crystal & symmetry & case & functional & remark & result & experiment \\
\hline
LaZrTa3O11 (lanthanum zirconium tantalum oxide) & C2 & - & r2SCAN with the gap of HSE06, with independent particles & - & largest principal static electronic refractive index n(0) 2.09; E0 (Wemple-DiDomenico model) 8.9 eV & - \\
MgBeS2 (magnesium beryllium sulfide) & I-42d & - & HSE06 & - & E_form -1.33 eV per atom & - \\
ordered Hf0.875Zr0.125O2 & P1 & - & Boltzmann equation in r2SCAN & - & coherence fraction κC/(κP + κC) at room temperature from r2SCAN BTE calculations 6.86 %; max/min LTC anisotropy at room temperature (DFT-r2SCAN + BTE) 1.22; lattice thermal conductivity along the least conductive direction at room temperature (BTE, r2SCAN) 8.24 W/m-K; mean relative spectral width of the phonon modes at room temperature from Boltzmann transport theory at the r²SCAN level 1.73 %; average lattice thermal conductivity at room temperature from the Boltzmann transport equation with r2SCAN 9.12 W/m-K; mean phonon thermal conductivity κph at room temperature and 20 nm grain size calculated with the r2SCAN functional 3.59 W/m-K & - \\
Tl2MgCl4 (thallium magnesium chloride) & Cmce & - & r2SCAN & - & E_form -1.61 eV per atom & - \\
intermetallic HfMn2 & P6_3/mmc & - & r2SCAN, with independent particles & - & imaginary part of the film's refractive index at 193 nm 2.01; film n at 193 nm 1.30; thickness needed to block 193 nm light to OD 3 55 nm & - \\
SrMg2Ga2N4 (strontium magnesium gallium nitride) & Cm & (30-1) surface & r2SCAN & may be polar & E_surf 1.30 J m⁻² & - \\
Pr3Ni2B2N3 & I4/mmm & - & phonons alone in r2SCAN, at 300 K & - & electronic mean free path ℓ at room temperature from r²SCAN, with any spin–orbit coupling correction included 4.1 nm; ρph(300 K) from r2SCAN with any SOC correction 50.51 μΩ cm & - \\
chalcopyrite As2BeSn & - & - & r2SCAN & - & E_form -0.25 eV per atom & - \\
intermetallic ThHg6 & P4/mmm & - & r2SCAN & - & mass per unit volume 13.24 g/cm^3; E_compound − E_competing phases 13 meV per atom; atomisation energy per atom 1.40 eV per atom; density of states at the Fermi level 0.44 per eV per atom & - \\
Nd4AsTe3 & C2/m & - & r2SCAN+rVV10 & - & K0 65 GPa & - \\
BaCd2P2 (barium cadmium phosphide) & P-3m1 & - & HSE06 & - & theoretical minimum direct band gap 1.49 eV; theoretical E_gap with SO coupling 1.46 eV; mass per unit volume 5.48 g/cm^3; E_compound − E_competing phases -86 meV per atom & band gap 1.46 eV (powder, photoluminescence), band gap 1.51 eV (extrapolated with Varshni's formula, for 0 K, by photoluminescence) \\
La2Ni3ZnSi4 (lanthanum nickel zinc silicide) & P-4m2 & - & r2SCAN, from the optical spectrum & - & Drude plasma frequency 4.19 eV & - \\
KInTe2 (potassium indium telluride) & I4/mcm & (100) surface & r2SCAN & - & E_surf 0.19 J m⁻² & - \\
Ge3O8Sr2 & C2/m & - & r2SCAN0 & - & theoretical energy band gap 5.96 eV & - \\
Mo3Pd2N (molybdenum palladium nitride) & P4_132 & - & r2SCAN & - & E_form -0.24 eV per atom & - \\
ordered CdSe0.5S0.5 & R3m & temperature: 300 & Boltzmann equation in PET-MAD, on a structure that the potential relaxed and DFT didn't & - & Tr(κL)/3 at room temperature (BTE, ML interatomic potential) 7.38 W/m-K; lattice thermal conductivity (LTC) along the highest-LTC direction, MLFF-based BTE, 300 K 7.59 W/m-K; lowest directional lattice thermal conductivity at room temperature from the Boltzmann transport equation with a machine-learning interatomic potential 7.28 W/m-K; κL,max/κL,min at room temperature (MLIP, BTE) 1.04; isotopically pure mean κL at room temperature (MLIP, BTE) 7.56 W/m-K; MLIP-predicted mean relative line width of the phonon modes at room temperature from the Peierls-Boltzmann equation 2.33 % & - \\
Cu2ZnSiTe2S2 & C2 & temperature: 300 & Boltzmann equation in PET-MAD, on a structure that the potential relaxed and DFT didn't & - & relative weight of the Wigner coherence term in κ_lat at room temperature (BTE with an ML interatomic potential) 1.35 %; relative contribution of four-phonon processes to the scattering of heat-carrying modes at room temperature, from the Boltzmann transport equation with a machine-learned potential 11.4 %; MLIP-BTE mean free path Λ50 at 50% thermal conductivity accumulation at room temperature 112.1 nm; κ_lat (a axis, 300 K, MLIP-BTE) 5.78 W/m-K; lattice thermal conductivity along the b axis at room temperature from the Boltzmann transport equation with a machine-learning potential 5.39 W/m-K; lattice thermal conductivity along [001] at room temperature obtained by solving the BTE with MLIP force constants 5.44 W/m-K & - \\
alpha-GeSe & Pnma & gap: HSE06, wavelength: 589, thickness: 500 & r2SCAN+D4 with independent particles and HSE06's gap, at long wavelengths & - & n(0) (IPA) 3.44; IPA birefringence Δn(0) in the static limit 0.088 & refractive index 4.25 (at 589 nm) \\
MgBe2Se3 (magnesium beryllium selenide) & Cc & - & Boltzmann equation in r2SCAN+rVV10 & - & coherence fraction κC/(κP + κC) at room temperature from r2SCAN BTE calculations 1.00 %; max/min LTC anisotropy at room temperature (DFT-r2SCAN + BTE) 1.06; lattice thermal conductivity along the least conductive direction at room temperature (BTE, r2SCAN) 18.97 W/m-K; mean relative spectral width of the phonon modes at room temperature from Boltzmann transport theory at the r²SCAN level 0.60 %; direction-averaged lattice thermal conductivity κL at room temperature from dispersion-corrected r2SCAN 19.54 W/m-K & - \\
Lu6WO12 (lutetium tungsten oxide) & R-3 & - & r2SCAN & - & V/N 12.8 Å³/atom & - \\
yttrium orthoborate & Cmcm & - & DD-RSH-CAM with spin-orbit coupling & - & theoretical energy band gap 8.99 eV & - \\
(100)-oriented C3Dy2N6 surface & C2/m & - & r2SCAN+rVV10 & 4f levels left out & ionization energy 5.69 eV & - \\
Mg3Ga2Se6 & C2 & - & HSE06 & - & theoretical minimum direct band gap 2.51 eV; theoretical E_gap with SO coupling 2.44 eV; mass per unit volume 3.97 g/cm^3; E_compound − E_competing phases 28 meV per atom & - \\
Hg2Ge2AsP3 & C2 & - & r2SCAN+rVV10 & - & mass per unit volume 6.50 g/cm^3; E_compound − E_competing phases 23 meV per atom; atomisation energy per atom 2.91 eV per atom & - \\